Simulation summary

Al₂TeSe, 2D sheet, +1% in-plane biaxial strain; LDA; electron affinity 3.89 eV
hexagonal In₂GaAlO₆ [P-6m2]; PBE; lowest optical phonon at the zone centre (negative if imaginary) 85.54 cm⁻¹
monoclinic Ni₄Ag₃In₃ [P2/m], (100)-plane biaxial strain: +2.25%, cell clamped out of plane; PBE; mean distance to the nearest neighbour 2.625 Å; shortest distance from Ni to its first shell of neighbours 2.591 Å; longest distance from Ni to its first shell of neighbours 3.041 Å
CaAl2Si2-type BaMg₂As₂; r²SCAN; calculated band gap 1.38 eV
β-Pt₂Si, biaxially strained by -3% in the (0001) plane; MACE-MPA-0 (machine-learned potential); volume 14.7 Å³ per atom [observed: unstrained Pt2Si (I4/mmm): volume = 15.49 Å³/atom (diffraction)]
CrP [I4/mmm]; PBE; density of states within about 0.4 eV of the Fermi level 0.596 states/eV per atom; largest spin moment on one atom 2.126 μB
tetragonal InCuSn [I4/mmm]; LDA; density of states within about 0.2 eV of the Fermi level 0.358 states/eV per atom
cubic GdNi₃B [Pm-3m]; revPBE; density of states within about 0.2 eV of the Fermi level 0.942 states/eV per atom; spin polarisation near the Fermi level -8.87 %; largest spin moment on one atom 7.031 μB
tetragonal Mg₃Zn₂S₅ [I4/mmm], at p = 20 GPa; r²SCAN+rVV10; calculated smallest direct gap 2.075 eV
monoclinic Ba₃Al₂TiO₈ [Cm]; PBEsol (remark: doubtful); mean electron effective mass 3.78 electron masses
orthorhombic Zr₄HfSe₁₀ [Immm]; PBEsol; formation energy -1.03 eV per atom
Ru4RhCoAl6 [P4mm], +0.75% biaxial strain in the (001) plane; PBEsol; density of states within about 0.4 eV of the Fermi level 0.560 states/eV per atom; energy relative to the unstrained cell 1.614 meV/atom; mean in-plane stress, positive in tension 2.779 GPa
rhombohedral KNaBr₃ [R-3c]; PET-OMat-S (machine-learned potential); volume 33.5 Å³ per atom
PbSiGe2 [P3m1], at 4.5 GPa; TPSS; calculated band gap 0.00 eV
rhombohedral WTiCN [R3m]; revPBE; density of states within about 0.2 eV of the Fermi level 0.345 states/eV per atom; mean Fermi velocity 6.103 10⁵ m/s
rhombohedral Pb₂Si₃C₃Sn₂ [R3m]; LDA; formation energy 0.35 eV per atom